According to hybrid DFT (HSE06), trirutile-type manganese antimonate has a heat of formation of -1.6 eV/atom.
According to r²SCAN+rVV10, ordered Cs0.5Li0.5GaTeS [P-1, triclinic] has a magnetic moment of 0.0 μB per atom.
At the r²SCAN+D4 level, SiTe2 (silicon ditelluride) [P63mc, hexagonal] shows a magnetic moment of 0.0 μB per atom.
According to hybrid DFT (HSE06), TiO(SO4) (titanyl sulfate) [Pnma, orthorhombic] has a volume of 14 A^3/atom. In experiments on TiO(SO4) (Pnma), the volume is 12.95 Å³/atom (298 K, diffraction).